{"formula": "ordered In0.8Ga0.2N", "sg": "I-4", "xc": "SevenNet-l3i5+D3(BJ) (machine-learned potential)", "atomic volume [Å^3/atom]": 15}
{"formula": "Sc4Ir3", "sg": "R-3m", "case": "+1% uniaxial strain along [11-20]", "xc": "HSE06", "atomic volume [Å^3/atom]": 19}
{"formula": "Ca3Ni8Cd", "sg": "R3m", "case": "at 5 GPa", "xc": "r2SCAN", "atomic volume [Å^3/atom]": 14}
{"formula": "Rh21CoPt2", "sg": "Immm", "xc": "r2SCAN", "atomic volume [Å^3/atom]": 14}
{"formula": "LiHfRhGe", "sg": "F-43m", "xc": "HSE06", "atomic volume [Å^3/atom]": 15}
{"formula": "PbCd2HgSe4", "sg": "Ama2", "xc": "HSE06", "atomic volume [Å^3/atom]": 32}
{"formula": "Y3ScGa4O12", "sg": "Pm", "xc": "r²SCAN+D3(BJ)", "atomic volume [Å^3/atom]": 11}
{"formula": "Ag2ZnSiSTe3", "sg": "Cm", "xc": "PBEsol", "atomic volume [Å^3/atom]": 27}
{"formula": "BaZrTiO5", "sg": "C2/c", "xc": "PBEsol", "atomic volume [Å^3/atom]": 15}
{"formula": "potassium oxide (K2O)", "sg": "Pnma", "xc": "r2SCAN", "atomic volume [Å^3/atom]": 20, "experimental value": "K2O (Fm-3m): volume = 22.22 Å³/atom (diffraction)"}
{"formula": "MgIn2CdCl6", "sg": "R3", "xc": "LDA", "atomic volume [Å^3/atom]": 24}
{"formula": "stannite-type copper cadmium tin selenide", "xc": "PET-MAD-S 1.6+D3(BJ) (machine-learned potential)", "atomic volume [Å^3/atom]": 24, "experimental value": "volume = 24.26 Å³/atom (diffraction)"}
{"formula": "In3GaPAs3", "sg": "P3m1", "case": "-1.5% biaxial strain in the (0001) plane", "xc": "rMS-RPBEl", "atomic volume [Å^3/atom]": 26}
{"formula": "CdZn3S2Te2", "sg": "R3m", "xc": "PBEsol", "atomic volume [Å^3/atom]": 25}
{"formula": "MgZr7", "sg": "Immm", "xc": "PBEsol", "atomic volume [Å^3/atom]": 22}
{"formula": "calcium ferrite-type CaAl2O4", "case": "-3% biaxial strain in the (001) plane", "xc": "rigid-ion Morse (force field)", "atomic volume [Å^3/atom]": 9, "experimental value": "unstrained CaAl2O4 (P21/c): volume = 12.73 Å³/atom (diffraction)"}
{"formula": "BaPbSn2O6", "sg": "Amm2", "xc": "PBEsol", "atomic volume [Å^3/atom]": 14}
{"formula": "Au5Ag4Sn", "sg": "P3m1", "xc": "r2SCAN", "atomic volume [Å^3/atom]": 20}
{"formula": "Au3GaTe4", "sg": "I-42m", "xc": "HSE06", "atomic volume [Å^3/atom]": 30}
{"formula": "C3H9Br2IS", "sg": "C2/c", "xc": "r²SCAN+SOC", "atomic volume [Å^3/atom]": 16, "experimental value": "volume = 15.46 Å³/atom (293 K, diffraction)"}
{"formula": "Sn7Ge4Pb", "sg": "P3m1", "xc": "GFN1-xTB (tight binding)", "atomic volume [Å^3/atom]": 31}
{"formula": "K3Au2Br5", "sg": "I4/mmm", "xc": "r2SCAN", "atomic volume [Å^3/atom]": 30}
{"formula": "C8H8OS2", "sg": "P-1", "case": "+1.5% biaxial strain in the (001) plane", "xc": "r²SCAN+D3(BJ)-ATM", "atomic volume [Å^3/atom]": 11, "experimental value": "unstrained C8H8OS2 (P-1): volume = 10.56 Å³/atom (123 K, diffraction)"}
{"formula": "Nb2VNi", "sg": "Ama2", "case": "-0.8% uniaxial strain along [010]", "xc": "r2SCAN", "atomic volume [Å^3/atom]": 15}